Calculated properties

According to DFT-PBEsol, As1 Ga2 In2 N3 in Pmm2 has a formation energy per atom of -0.07 eV per atom. At the DFT (r2SCAN) level, Al2 Ba1 O6 Ti1 in P4/mmm shows a formation energy per atom of -2.87 eV per atom. According to DFT-PBEsol, C2 Er1 Nb1 in R-3m has a formation energy per atom of -0.47 eV per atom. At the PET-OMat-S (machine-learned potential) level, TiNb2CN2 in P-6m2 shows a formation energy per atom of -0.96 eV per atom. According to DFT (LDA), Bi1 Li3 Se3 in R3c (remark: doubtful: it includes the strain energy of another functional's geometry) has a formation energy per atom of -0.90 eV per atom. At the PET-OMAD-S (machine-learned potential) level, Mo2 Nb1 Si8 W1 in I-4m2 shows a formation energy per atom of -0.55 eV per atom. At the DFT-PBEsol level, Ag3 Sb1 in Pm-3m (remark: doubtful: it includes the strain energy of another functional's geometry) shows a formation energy per atom of 0.04 eV per atom. As measured, Ag3 Sb1 (Pmm2) has a formation enthalpy of 1.13 kJ/mol (powder, EMF of galvanic cells against temperature). According to SevenNet-l3i5 (machine-learned potential), Al3 Cu3 Rh2 in P-6m2 has a formation energy per atom of -0.40 eV per atom. At the DFT-PBEsol level, Au1 In4 Pt1 in R-3m shows a formation energy per atom of -0.37 eV per atom. At the DFT (LDA) level, O2 Sn1 in C2/m shows a formation energy per atom of -1.77 eV per atom. In experiments on O2 Sn1 (rutile, P42/mnm), the formation enthalpy is -138.8 kcal/mol. According to DFT (LDA), Au1 Co1 O2 in R-3m (remark: doubtful: it includes the strain energy of another functional's geometry) has a formation energy per atom of -1.02 eV per atom. According to DFT-PBEsol, ordered TiS0.5Se1.5 in P3m1 (remark: doubtful: it includes the strain energy of another functional's geometry) has a formation energy per atom of -1.06 eV per atom. At the DFT (r2SCAN) level, RbBe2BO3F2 in R32 shows a formation energy per atom of -3.07 eV per atom. According to rSCAN, Hf1 Pt1 Si2 in Pmma (remark: doubtful: it includes the strain energy of another functional's geometry) has a formation energy per atom of -0.61 eV per atom. According to DFT-PBEsol, Cu2 I1 P1 in R-3m has a formation energy per atom of 0.06 eV per atom. At the LAK level, ordered Sn0.125Si0.375Ge0.5 in Amm2 (remark: doubtful: it includes the strain energy of another functional's geometry) shows a formation energy per atom of 0.10 eV per atom.